DFT results

With MACE-MPA-0 (machine-learned potential), we obtain for molybdenum cobalt nickel phosphide (Mo2CoNiP2) in P-62m, No. 189 (-0.5% biaxial strain in the (0001) plane) a volume of 11.9 Å³/atom. With PET-OMat-S (machine-learned potential), we obtain for Al3 As2 P1 in Imm2, No. 44 a volume of 22.6 Å³/atom. With r2SCAN+D3(BJ), we obtain for Ge1 S1 Se3 Sn1 in P3m1, No. 156 a volume of 23.8 Å³/atom. Calculations on Ca1 Cd1 Cu4 S8 Sn2 in P-42m, No. 111 with DFT-PBEsol yield a volume of 21.2 Å³/atom. Calculations on Ga4As3Sb in R3m (-1.6% biaxial strain in the (0001) plane) with DFT-r2SCAN yield a volume of 23.6 Å³/atom. With SevenNet-0 (machine-learned potential), we obtain for cubic BaF2 in Fm-3m a volume of 20.6 Å³/atom. As measured, BaF2 (Fm-3m) has a volume of 19.86 Å³/atom (diffraction). With PET-OMat-S (machine-learned potential), we obtain for the Sr-Pd-In compound Sr2Pd2In in C2/c, No. 15 (-0.8% uniaxial strain along [001]) a volume of 26.3 Å³/atom. As measured, unstrained Sr2Pd2In (C2/c) has a volume of 25.54 Å³/atom (diffraction). Calculations on the W-Ga compound WGa4 in Immm, No. 71 with DFT-PBEsol yield a volume of 17.1 Å³/atom. Calculations on α-Ga2O3 in R-3c, No. 167 with DFT-PBE yield a volume of 10.2 Å³/atom. Experimentally, Ga2O3 (C2/m) has a volume of 10.44 Å³/atom (273 K, diffraction). Calculations on the Lu-Re-Al compound LuRe4Al8 in I4/mmm, No. 139 (at 4 GPa) with SevenNet-l3i5 (machine-learned potential) yield a volume of 15.7 Å³/atom. Calculations on indium gallium aluminum phosphide (In2Ga3AlP6) in P3m1, No. 156 with DFT-r2SCAN yield a volume of 22.1 Å³/atom. With PBEsol+U, we obtain for lead hafnium titanium oxide (Pb2HfTiO6) in P4mm, No. 99 (+0.75% biaxial strain in the (100) plane) a volume of 13.5 Å³/atom. With PET-MAD-S 1.6+D3(BJ) (machine-learned potential), we obtain for Hg4 S1 Se3 in Pm, No. 6 a volume of 28.4 Å³/atom. With PET-OMAD-S (machine-learned potential), we obtain for indium gallium aluminum nitride (In2Ga2AlN5) in C222, No. 21 a volume of 12.7 Å³/atom. With DFT (LDA), we obtain for Bi1 Ga2 P1 in R3m, No. 160 a volume of 24.9 Å³/atom. With PET-OMat-S+D3(BJ) (machine-learned potential), we obtain for Al1 B5 N6 in P-6m2, No. 187 a volume of 10.5 Å³/atom.